Calculated properties

Crystal & Symmetry & Case & Method & Remark & Result & lab value \\
\hline
SrCuSb & P6$_{3}$/mmc & - & r2SCAN+rVV10 & - & mean vibrational frequency 118 cm⁻¹; Debye temperature from the mean phonon frequency 227 K; widest gap in the phonon density of states 0 cm⁻¹; zero-point vibrational energy (ZPVE) 22.0 meV atom⁻¹; constant-volume specific heat capacity at 298 K 0.266 J g⁻¹ K⁻¹ & Debye temperature = 279 K (polycrystal, from elastic constants, from room-temperature ultrasonic sound velocities) \\
Ca$_{3}$Ga$_{2}$P$_{4}$ & C2/c & - & HSE06 + spin-orbit coupling & - & S (undoped, 900 K) 416 μV/K & - \\
Zn2SnTe4 & P-42m & at 600 K & r2SCAN+rVV10 & - & lattice heat conductivity 2.2 W m-1 K-1; monoisotopic lattice thermal conductivity 2.3 W m-1 K-1; κ$_{L}$ at 100 nm grain size 1.6 W m-1 K-1; thermal diffusivity due to phonons 1.7 mm²/s; C$_{V}$ 1.31 MJ/(m³ K); anharmonic phonon line width in % of frequency (heat-capacity-weighted average) 2.7 & - \\
DyMoO4F & P21/c & - & r2SCAN & - & electron polaron coupling constant α 6.30; Fröhlich coupling constant α for holes 5.57; average longitudinal optical (LO) phonon energy 54 meV & - \\
kesterite-type CZTSe & - & - & r2SCAN + spin-orbit coupling & The undoped crystal's own electrons and holes change the coefficient by 10 μV/K or more up to 10¹⁹ per cm³ at 300 K, up to 10²⁰ at 600 K and up to 10²⁰ at 900 K, and the second set's often at heavier doping and lower temperature too. Those values, of which some even have their sign reversed, hang on the gap, and on giving electrons and holes the same relaxation time. r2SCAN usually makes a gap too narrow. HSE06 gives these bands a gap of 0.75 eV & Seebeck coefficient along a at zero doping and T = 300 K -96 μV/K; Seebeck coefficient along a at zero doping and T = 600 K -83 μV/K; Seebeck coefficient along a at zero doping and T = 900 K -88 μV/K; intrinsic S$_{cc}$(300 K) -90 μV/K; intrinsic S$_{cc}$(600 K) -68 μV/K; intrinsic S$_{cc}$(900 K) -42 μV/K & - \\
KNdPdO$_{3}$ & C2/m & free holes & r2SCAN + spin-orbit coupling & The undoped crystal's own electrons and holes change the coefficient by 10 μV/K or more up to 10¹⁸ per cm³ at 600 K and up to 10²⁰ at 900 K, and the second set's often at heavier doping and lower temperature too. Those values, of which some even have their sign reversed, hang on the gap, and on giving electrons and holes the same relaxation time. r2SCAN usually makes a gap too narrow. In the DFT code and without spin-orbit coupling, HSE06 gives these bands a gap of 2.35 eV & max. power factor/τ (T = 300 K) 28 ×10¹⁰ W/(m K² s); max. power factor/τ (T = 600 K) 37 ×10¹⁰ W/(m K² s); max. power factor/τ (T = 900 K) 41 ×10¹⁰ W/(m K² s) & - \\
tungstenite (tungsten disulfide) & P6$_{3}$/mmc & - & r2SCAN+rVV10 & - & vibrational Helmholtz free energy at 50 K 53 meV atom⁻¹; vibrational Helmholtz free energy at 100 K 51 meV atom⁻¹; vibrational Helmholtz free energy at 200 K 40 meV atom⁻¹; vibrational Helmholtz free energy at 298 K 21 meV atom⁻¹; vibrational Helmholtz free energy at 600 K -76 meV atom⁻¹; vibrational Helmholtz free energy at 1000 K -262 meV atom⁻¹ & - \\
Rb$_{2}$Pt$_{3}$S$_{4}$ & Fmmm & - & r2SCAN+rVV10 & without LO-TO splitting & highest optical phonon frequency at Γ 392 cm⁻¹ & - \\
PZT 75/25 & P1 & free holes & r2SCAN + spin-orbit coupling & - & max. power factor/τ (T = 300 K) 13 ×10¹⁰ W/(m K² s); max. power factor/τ (T = 600 K) 26 ×10¹⁰ W/(m K² s); max. power factor/τ (T = 900 K) 30 ×10¹⁰ W/(m K² s) & - \\
Ba$_{2}$PCl & R$\bar{3}$m & - & r2SCAN and r2SCAN+rVV10 & - & high-frequency relative permittivity 5.12; phonon contribution to the static permittivity 8.79; index of refraction (n) 2.26; optical birefringence 0.220; reflectivity below the band gap 0.150; electronic polarizability volume 19.2 Å³ per formula unit & - \\
ZnInGaSe$_{2}$S$_{2}$ & P1 & conduction electrons & HSE06 + spin-orbit coupling & - & thermoelectric power at room temperature and a carrier density of 1e+18 cm⁻³ -291 μV/K; thermoelectric power at room temperature and a carrier density of 1e+19 cm⁻³ -119 μV/K; thermoelectric power at room temperature and a carrier density of 1e+20 cm⁻³ -31 μV/K & - \\
Li$_{2}$La$_{2}$Ti$_{3}$O$_{10}$ & I4/mmm & conduction electrons & r2SCAN + spin-orbit coupling & - & max. power factor/τ (T = 300 K) 4.5 ×10¹⁰ W/(m K² s); max. power factor/τ (T = 600 K) 13 ×10¹⁰ W/(m K² s); max. power factor/τ (T = 900 K) 22 ×10¹⁰ W/(m K² s) & - \\